Q: What does PBEsol give for GaAlSb2 [P-4m2] (at 4 GPa) (remark: without LO-TO splitting)?
A: The maximum zone-center phonon frequency (no LO-TO splitting) is 349 cm⁻¹.

Task: estimate the r²SCAN+rVV10 result for graphite (C) [P63/mmc] ((0001)-plane biaxial strain: +1.5%).
Answer: atomic volume 9.0 Å^3/atom
As measured, unstrained C (P63/mmc) has a volume of 8.82 Å³/atom (diffraction).